DFT results

With HSE06, we obtain for Bi2Sn2O7 in No. 12 a calculated minimum direct band gap of 2.980 eV and a mh* (harmonic average over directions) of 1.568 m0.
With TASK, we obtain for CuInSSe in No. 24 a calculated minimum direct band gap of 0.657 eV. When CuInSSe (alloy, I-42d) is measured, the band gap is 1.2 eV.
Calculations on SrCa2F6 in No. 162 (+1.6% biaxial strain in (0001), no Poisson relaxation) with HISS yield a calculated minimum direct band gap of 9.765 eV, a strain energy of 4.080 meV/atom and a mean in-plane stress (negative in compression) of 2.331 GPa.
With QSGW, we obtain for rock-salt ZnO (-0.75% strain applied along the [001] axis) a calculated minimum direct band gap of 4.872 eV. Experimentally, unstrained ZnO (hexagonal, P63mc) has a band gap of 3.3 eV.
Calculations on ordered Zr0.25Ti0.25Hf0.5O2 in No. 21 with r2SCAN+D3(BJ)-ATM yield a calculated minimum direct band gap of 3.442 eV.
Calculations on SnPtS2Se2 in No. 12 (+0.8% strain applied along the [001] axis) with HSE06+D3(BJ) yield a calculated minimum direct band gap of 1.668 eV, a strain energy of 0.542 meV/atom and a uniaxial stress (tension positive) of 1.020 GPa.
Calculations on Li2Sr2PBi in No. 187 with HSE06 yield a calculated minimum direct band gap of 1.472 eV.
Calculations on Na3TeF in No. 221 (-0.8% (001) biaxial strain) with PBEsol yield a calculated minimum direct band gap of 2.483 eV.